Si₂GeSn (Fmm2); vdW-DF; calculated VBM–CBM gap: 0.00 eV
wolframite-type NiMoO4 (P2/c), -2.4% uniaxial strain along [100]; DFT-HSE06 (remark: not the ground state); calculated VBM–CBM gap: 3.04 eV [measured: unstrained NiMoO4 (P2/c): band gap = 1.7 eV (polycrystal, 295 K, optical reflectance edge)]
Ru₂Ta (P6̄m2); PET-OMAD-S (machine-learned potential); Hill shear modulus: 56.88 GPa; Hill-averaged Young's modulus: 159.1 GPa; elastic stiffness constant C11: 343.3 GPa; elastic stiffness constant C12: 216.0 GPa; elastic stiffness constant C13: 199.5 GPa; elastic stiffness constant C33: 444.8 GPa
AlCuSrSi₂ (I4̄m2); DFT-r2SCAN (remark: doubtful); polarization-averaged intraband plasma energy: 3.376 eV; in-plane Drude plasma frequency: 3.620 eV; unscreened plasma frequency along c: 2.824 eV; orientation-averaged ρλ product: 32.02 10⁻¹⁶ Ω m²; (ρλ)_ab: 29.10 10⁻¹⁶ Ω m²; (ρλ)_c: 40.05 10⁻¹⁶ Ω m²
Ti₂YN₃ (I4/mmm), under 4.5 GPa; SevenNet-0 (machine-learned potential) (remark: without LO-TO splitting); top zone-centre optical mode: 540 cm-1
PbMgC₄N₄S₄ (I4̄); DFT-HSE06; calculated minimum vertical band gap: 3.101 eV
La2Zn2Sn (Immm); DFT-HSE06 (remark: without LO-TO splitting); top zone-centre optical mode: 187 cm-1
Pt₃NiTa₆ (Amm2), under biaxial strain of +1.5% in the (100) plane, other dimensions fixed; EAM (force field) (remark: without LO-TO splitting); top zone-centre optical mode: 165 cm-1
CsCl-type HgLi (Pm3̄m); DFT-PBEsol; calculated VBM–CBM gap: 0.00 eV
Sn₂CdMgO₆ (R3); MACE-MPA-0 (machine-learned potential); elastic stiffness constant C44: 73.68 GPa; Poisson's ratio (Voigt–Reuss–Hill average): 0.297; polycrystalline longitudinal sound velocity: 6.388 km/s; S-wave velocity of the polycrystalline material: 3.431 km/s; Debye temperature (elastic): 494.9 K
Al₂In₂P₃Sb (R3m); DFT-PBEsol (remark: without LO-TO splitting); top zone-centre optical mode: 428 cm-1
Hf2NbPt (Fm-3m); WC; near-Fermi-level density of states (DOS, window half-width ≈ 0.2 eV): 1.038 states/eV per atom; mean Fermi velocity ⟨vF⟩: 2.870 10⁵ m/s